Computed values

Ti2VN3 (I4/mmm), point defect Fe_{V}, sublattice concentration 1/5 / vdW-DF-C09 (remark: doubtful: it includes the strain energy of another functional's geometry) / substitution energy E_sub: 2.4 eV
Ni2CuSn (Amm2), point defect Ga_{Sn} (site 1 of 2), sublattice concentration 1/8 / PBE / density of states within about 0.4 eV of the Fermi energy: 0.598 states/eV per atom
ordered Si2.5Ge0.5N4 (Pm), point defect Al_{Si} (site 1 of 5), sublattice concentration 1/10 / r2SCAN (remark: doubtful: the moment doesn't fit the electron count, so bands are partly filled on this k-mesh) / calculated largest energy gap near the Fermi level: 4.462 eV / calculated gap between the highest occupied and lowest unoccupied levels: 0.000 eV
Bi2Te2Se (R-3m), 2D slab, 2-layer-thick film / PBE0@PBE / calculated direct gap E_g,dir: 1.277 eV [lab value: Bi2Te2Se (R-3m): band gap = 0.3 eV (n-type)]
Mo, (110) surface, 6.6 Å thick / WC / electron work function: 4.8 eV [lab value: work function = 4.95 eV ((110) face)]
RhCoNi3 (Imm2) / PBE / calculated band-gap energy: 0.0 eV
Cd3MgZn2S4Se2 (P3m1) / LDA / directional harmonic mean hole mass ⟨1/m_h*⟩⁻¹: 0.316 m0 / formation energy referenced to the P3m1 phases of Cd3Zn3S4Se2 and Cd3Mg3S4Se2: 13.99 meV atom⁻¹
CaHfPt2 (Amm2), (010) surface, 10.1 Å thick / PBEsol / electron work function: 3.0 eV
CuAu-ordered GaP0.5As0.5 (P-4m2) / HSE06 / calculated band-gap energy: 1.7 eV [lab value: GaP0.5As0.5 (alloy, F-43m): band gap = 2.0 eV (300 K)]
MnFe2 (P-3m1), (0001) surface, 11.9 Å thick / MEAM (force field) / surface energy: 2.1 J/m²
ZrTi5N6 (C2/m), (100) surface, 6.4 Å thick / PBEsol / avg. NN distance r_NN: 2.079 Å / film thickness t from the outermost nuclear positions: 4.517 Å / minimum nearest-neighbour distance: 2.015 Å
Cu2Sb-type MnAlGe (P4/nmm), point defect Si_{Ge}, doped with 12.5% silicon / r2SCAN / density of states within about 0.4 eV of the Fermi energy: 0.344 states/eV per atom / spin polarization near the Fermi level: 30.80 % / net spin magnetic moment per cell: 18.86 μ_B / max. atomic spin moment m_s: 2.614 μ_B